Simulation summary

When GdHg5 (P6322) is calculated with r2SCAN, the volume is 24.6 Å³/atom. When RuBiBa2O6 (R-3) is calculated with r2SCAN, the energy of formation is -2.05 eV/atom. When Ga9Os5Gd2 (I4/mmm) is calculated with r2SCAN, the density is 12.33 g/cm³, the energy above competing phases is 51 meV/atom, the cohesive energy is 4.99 eV/atom and the states at Fermi level is 0.14 per eV per atom. We ran r2SCAN+D3 on AlLiTe2 (P3m1) and found that its computed band gap is 0.92 eV. When CsBiP2S6 (P-1) is calculated with HSE06, the computed least direct gap is 3.22 eV. We ran r2SCAN+U on K3MgNi2F9 (P4/mmm) and found that its largest atomic moment is 1.74 μB, its magnetisation is 0.00 T and its lead of parallel spins over the best other order is -61 meV per magnetic atom. When SnCdAg2Se4 (I-4) is calculated with HSE06, the computed least direct gap is 0.88 eV. We ran r2SCAN on Ti3Be5 (P4/mmm) and found that its density is 3.40 g/cm³, its energy above competing phases is 136 meV/atom, its cohesive energy is 4.23 eV/atom and its states at Fermi level is 0.31 per eV per atom. We ran PBE on Cs2CuF6 (I4/mmm) and found that its energy of formation is -1.99 eV/atom. When NaMn2SnS6 (C2/m) is calculated with r2SCAN, the energy of formation is -0.82 eV/atom. We ran r2SCAN on VFe2O5 (P-1) and found that its volume is 11.3 Å³/atom. When TaAuTl2Se4 (C2) is calculated with vdW-DF-cx, the energy above competing phases is 36 meV/atom. When Cr9PdRb2S16 (P-1) is calculated with r2SCAN, the density is 3.94 g/cm³, the energy above competing phases is 23 meV/atom and the cohesive energy is 4.08 eV/atom. We ran r2SCAN on InNaF4 (P2_1/c) and found that its density is 4.13 g/cm³ and its cohesive energy is 4.04 eV/atom. When Ir5CoULi (P4/mmm) is calculated with PBE, the net moment is 0.00 μB/atom. We ran r2SCAN+rVV10 on FeCl2 (P2_1/c) and found that its density is 3.33 g/cm³ and its cohesive energy is 3.67 eV/atom. In the lab, FeCl2 (CdCl2 type, R-3m) shows a density of 3.16 g/cm³ (artificial material). In the lab, FeCl2 (R-3m) shows a cohesive energy of 3.47 eV per atom (heats of formation). We ran r2SCANh on Ba2TiO6Te (R3m) and found that its volume is 15.1 Å³/atom. When InAgAu2 (Pmmn) is calculated with r2SCAN, the volume is 18.4 Å³/atom. When V2LiO4 spinel (bands: r2scan, kelvin: 600) is calculated with r2SCAN+DMFT on the frontier bands at 600 K, paramagnetic, the paramagnet's gap by DMFT on the frontier bands is 0.0 eV and the paramagnet's lasting local moment along one axis by DMFT on the frontier bands is 1.3 μB. When Fe3MnCe2 (R-3m) is calculated with r2SCAN, the energy of formation is 0.05 eV/atom. We ran r2SCAN on AgLi2NaSe2 (Ibam) and found that its density is 3.88 g/cm³, its energy above competing phases is 27 meV/atom and its cohesive energy is 3.09 eV/atom. When CuCaAs (P6_3/mmc) is calculated with r2SCAN+rVV10, the density is 5.02 g/cm³, the energy above competing phases is 21 meV/atom, the cohesive energy is 4.06 eV/atom and the states at Fermi level is 0.12 per eV per atom. We ran r2SCAN+rVV10 on DyCsS2 (P6_3/mmc) and found that its energy of formation is -2.18 eV/atom. When FeO (P321) is calculated with r2SCAN+U, the energy of formation is -1.35 eV/atom. As measured, FeO (Fm-3m) has a formation enthalpy of -272 kJ/mol (powder, tabulated thermochemical value). We ran r2SCAN on CuMn2LiAs2 (P-4m2) and found that its energy of formation is -0.46 eV/atom. We ran r2SCAN+U on TaFeCa2O6 (P2_1/m) and found that its volume is 11.7 Å³/atom. When Ni2Sc5Y (P2_1/m) is calculated with PBE, the volume is 21.6 Å³/atom. We ran r2SCAN on cubic perovskite MnTlCl3 and found that its energy of formation is -1.47 eV/atom. We ran HSE06 on DyI3 (P63/mcm) (remark: 4f levels left out) and found that its computed band gap is 2.59 eV. When PdSrTeO6 (P312) is calculated with r2SCAN+rVV10, the volume is 13.9 Å³/atom. When Sn6UCa (Fm-3m) is calculated with PBE, the net moment is 0.00 μB/atom. We ran HSE06 on CaFeO5P (C2/c) and found that its computed least direct gap is 3.42 eV and its density is 3.74 g/cm³.